| Compound | Symmetry | Case | Theory | Remark | Highest phonon wavenumber at q = 0 (without LO–TO splitting) [1/cm] | observed |
|---|---|---|---|---|---|---|
| PbSiGe2 | Pmm2 | - | GAM | without LO-TO splitting | 324 | - |
| ordered In<sub>0.8</sub>Al<sub>0.2</sub>P<sub>0.2</sub>As<sub>0.8</sub> | R3m | - | GGA-PBEsol | without LO-TO splitting | 354 | - |
| Ag2 Cd1 Ge1 Se2 Te2 | C2 | +0.5% uniaxial strain parallel to [010] | PET-MAD-S 1.6 (machine-learned potential) | without LO-TO splitting | 245 | - |
| ordered Mg<sub>0.5</sub>Zn<sub>0.5</sub>S<sub>0.75</sub>Te<sub>0.25</sub> | Amm2 | at 2 GPa | HSE | without LO-TO splitting | 400 | - |
| TaRuRhGa | F-43m | - | HSE | without LO-TO splitting | 191 | - |
| Zr2VAl3 | R-3m | - | GGA-PBEsol | without LO-TO splitting | 466 | - |
| C3 Se1 Zn3 | P-6m2 | - | GGA-PBEsol | without LO-TO splitting | 1418 | - |
| CdPb<sub>3</sub>Sn<sub>2</sub>S<sub>6</sub> (cadmium lead tin sulfide) | Pm | at 1.5 GPa | r²SCAN | without LO-TO splitting | 256 | - |
| Pt-Ni compound PtNi<sub>7</sub> | Fm-3m | - | HSE | doubtful; without LO-TO splitting | 293 | - |
| Pd-Au compound Pd<sub>5</sub>Au | P4/mmm | - | PET-OMat-S (machine-learned potential) | without LO-TO splitting | 200 | - |
| Sc-Au-Sn compound ScAu<sub>2</sub>Sn | I4/mmm | - | PET-OMAD-S (machine-learned potential) | doubtful; without LO-TO splitting | 167 | - |
| Sn<sub>2</sub>C (tin carbide) | Fm-3m | - | PET-OMat-S (machine-learned potential) | without LO-TO splitting | 118 | - |
| iron monoaluminide (FeAl) | Imma | (001) biaxial strain, ε = +2% | r²SCAN | without LO-TO splitting | 376 | - |
| ordered GaSe<sub>0.75</sub>S<sub>1.25</sub> | P1 | (001) biaxial strain, ε = -1.2% | r²SCAN | without LO-TO splitting | 408 | - |
| ordered Zr<sub>0.5</sub>Ti<sub>0.5</sub>S<sub>3</sub> | Pm | applied [010]–[001] shear of +1.8% | r²SCAN+D3(BJ) | without LO-TO splitting | 576 | - |
| Ti3Ir2Pt | P4/mmm | +1.2% biaxial strain in the (001) plane | GGA-PBEsol | without LO-TO splitting | 301 | - |
| Cu3Au-type Pt<sub>3</sub>Cd | - | at the lattice parameters of Pt<sub>3</sub>In | r²SCAN | without LO-TO splitting | 184 | - |
| Ba<sub>3</sub>SrNb<sub>2</sub>O<sub>9</sub> (barium strontium niobium oxide) | P-3m1 | +1% uniaxial strain parallel to [11-20] | GGA-PBEsol | without LO-TO splitting | 818 | - |
| Ag3 Nb1 S3 Se1 | R3m | - | r²SCAN | without LO-TO splitting | 388 | - |
| ordered Mg<sub>0.5</sub>Hg<sub>0.5</sub>S<sub>0.75</sub>Se<sub>0.25</sub> | R3m | (11-20) biaxial strain, ε = -2% | HSE | without LO-TO splitting | 373 | - |
| Br1 Cl1 H1 Na1 | Cm | (100) biaxial strain, ε = +0.75% | r²SCAN+D3(BJ) | without LO-TO splitting | 1232 | - |
| HfTaNbC<sub>2</sub> (hafnium tantalum niobium carbide) | Imm2 | (001) biaxial strain, ε = +1% | r²SCAN | without LO-TO splitting | 636 | - |
| BaV2O6 | C2/m | - | HSE | without LO-TO splitting | 1038 | - |
| Ba<sub>2</sub>CuAuO<sub>4</sub> (barium copper gold oxide) | P4/mmm | - | SevenNet-0 (machine-learned potential) | without LO-TO splitting | 545 | - |
| Be1 Cd3 Se1 Te3 | R3m | - | GGA-PBEsol | without LO-TO splitting | 418 | - |
| Ag-Cu compound Ag<sub>3</sub>Cu | Pm-3m | - | vdW-DF3-opt1 | without LO-TO splitting | 192 | - |
| HfHgCu4 | F-43m | - | MACE-MPA-0 (machine-learned potential) | without LO-TO splitting | 284 | - |
| ScAuS<sub>2</sub> (scandium gold sulfide) | P3m1 | - | HISS+SOC | without LO-TO splitting | 397 | - |
| indium nitride (InN) | F-43m | at 7.5 GPa | LDA | without LO-TO splitting | 505 | InN (F-43m): highest zone-centre phonon 457 cm⁻¹ (film, Raman scattering) |
| Ac1 Cu1 O6 Se1 | P312 | at the lattice parameters of AcCuTeO<sub>6</sub> | SevenNet-l3i5+D3(BJ) (machine-learned potential) | without LO-TO splitting | 605 | - |
| Al4 As3 B2 N3 | P3m1 | - | PET-MAD-S 1.6 (machine-learned potential) | without LO-TO splitting | 1006 | - |
| ordered Ga<sub>0.5</sub>Al<sub>0.5</sub>As<sub>0.5</sub>Sb<sub>0.5</sub> | P3m1 | - | GGA-PBEsol | without LO-TO splitting | 356 | - |